{"formula": "Mn3Al5", "sg": "Cmmm", "case": "+0.75% biaxial strain in the (001) plane", "xc": "PBEsol", "magnetic moment [μB/atom]": 0.0}
{"formula": "tetragonal SrRuO3", "sg": "I4/mcm", "case": "+2.4% biaxial strain in the (100) plane, other dimensions held", "xc": "PBEsol", "density of states within about 0.2 eV of the Fermi level [states/eV per atom]": 0.491, "spin polarisation near the Fermi level [%]": -24.36, "largest spin moment on one atom [μB]": 1.254, "energy relative to the unstrained cell [meV/atom]": 16.07, "mean in-plane stress, positive in tension [GPa]": 8.916, "experiment": "SrRuO3 (Pnma): ordered moment = 1.4 μB (for Ru, at a low temperature, by neutron diffraction, on a powder)"}
{"formula": "Bi2S2Te", "sg": "Immm", "xc": "EV93", "remark": "doubtful", "electron effective mass [m_e]": 0.18}
{"formula": "V2MnPd9", "sg": "P4/mmm", "xc": "PET-OMat-S (machine-learned potential)", "elastic constant C44 [GPa]": 98.63, "Poisson's ratio (Hill average)": 0.298, "longitudinal speed of sound in a polycrystal [km/s]": 5.006, "transverse speed of sound in a polycrystal [km/s]": 2.685, "elastic Debye temperature [K]": 363.2}
{"formula": "RuAsSe", "sg": "P21", "case": "+3% biaxial strain in the (001) plane", "xc": "r2SCAN", "calculated smallest direct gap [eV]": 1.158}
{"formula": "Ba4Pd4Li3AgZn4", "sg": "R3m", "xc": "PET-OMat-S (machine-learned potential)", "volume [Å³/atom]": 25}
{"formula": "RbNbCl6", "sg": "C2/m", "case": "on the lattice of RbVCl6", "xc": "r2SCAN", "electron effective mass [m_e]": 1.61}
{"formula": "ZrNAt", "sg": "Pmmn", "xc": "vdW-DF2", "formation energy [eV/atom]": -1.5}
{"formula": "Ga2B3N5", "sg": "Cm", "case": "+1.5% biaxial strain in the (010) plane", "xc": "evGW0@PBEsol", "calculated smallest direct gap [eV]": 4.936}
{"formula": "Pt2NiCu2Al5", "sg": "Cm", "xc": "MACE-MPA-0 (machine-learned potential)", "volume [Å³/atom]": 15}
{"formula": "Ca2MgHgAs4", "sg": "I-4m2", "case": "on the lattice of Ba2MgHgAs4", "xc": "r2SCAN", "mean distance to the nearest neighbour [Å]": 2.947, "mean distance from the Ca site to its 8 nearest neighbours [Å]": 3.345}
{"formula": "Pb2Sn2CdS5", "sg": "R3m", "xc": "MACE-MPA-0 (machine-learned potential)", "volume [Å³/atom]": 25}
{"formula": "Pd7Pb", "sg": "Fm-3m", "xc": "LDA", "bulk modulus [GPa]": 201}
{"formula": "LaIrPtSi2", "sg": "P4/nmm", "xc": "BLYP", "calculated band gap [eV]": 0.0}
{"formula": "wolframite-type MnMoO4", "sg": "P2/c", "case": "-0.75% biaxial strain in the (001) plane", "xc": "MS-PBEl", "magnetic moment [μB/atom]": 0.8}
{"formula": "Ru3Co3Ni2", "sg": "Immm", "case": "on the lattice of Fe3Co3Ni2", "xc": "r2SCAN", "magnetic moment [μB/atom]": 1.4}
{"formula": "Mg5ZnSe3Te3", "sg": "P3m1", "case": "+1.5% biaxial strain in the (11-20) plane", "xc": "TPSSh", "calculated band gap [eV]": 2.3}
{"formula": "CrIr3", "sg": "Cmcm", "xc": "HSE06", "remark": "doubtful: it includes the strain energy of another functional's geometry", "formation energy [eV/atom]": 0.1}
{"formula": "TiMnTe4", "sg": "P-3m1", "case": "+1.5% biaxial strain in the (0001) plane", "xc": "PBEsol+DMFT", "largest lasting moment of a d shell in the paramagnet [μB]": 2.984, "largest instantaneous moment of a d shell [μB]": 3.236}
{"formula": "Rb2TiClBr5", "sg": "I4mm", "xc": "HSE06", "calculated band gap [eV]": 2.7}
{"formula": "ScAuSn", "sg": "P63/mmc", "xc": "PET-MAD-S 1.6 (machine-learned potential)", "shear modulus (Hill average) [GPa]": 20.32, "Young's modulus (Hill average) [GPa]": 56.29, "energy relative to the P-62m structure [meV/atom]": 43.62, "Poisson's ratio (Hill average)": 0.385, "longitudinal speed of sound in a polycrystal [km/s]": 3.358, "transverse speed of sound in a polycrystal [km/s]": 1.452}
{"formula": "PuO2", "sg": "I41/amd", "xc": "PBEsol", "remark": "doubtful", "density of states within about 0.2 eV of the Fermi level [states/eV per atom]": 1.400, "spin polarisation near the Fermi level [%]": 100}
{"formula": "Sr2ZnO2Cl2", "sg": "C2/m", "xc": "r²SCAN+rVV10", "density [g/cm³]": 4.064, "mean distance to the nearest neighbour [Å]": 2.320, "lattice constant a [Å]": 11.38, "lattice constant b [Å]": 3.903, "lattice constant c [Å]": 7.419, "β of the conventional cell [°]": 121.6}
{"formula": "Ag2IrCl6", "sg": "R-3", "xc": "rVV10", "elastic constant C33 [GPa]": 29.81, "elastic constant C44 [GPa]": 9.31, "Poisson's ratio (Hill average)": 0.331}